Within DFT (r2SCAN), monoclinic Cu2AsO4Cl in P2_1/m is found to have a volume of 14.0 Å³/atom. Measurements on Cu2AsO4Cl (P21/m) find a volume of 13.96 Å³/atom (diffraction).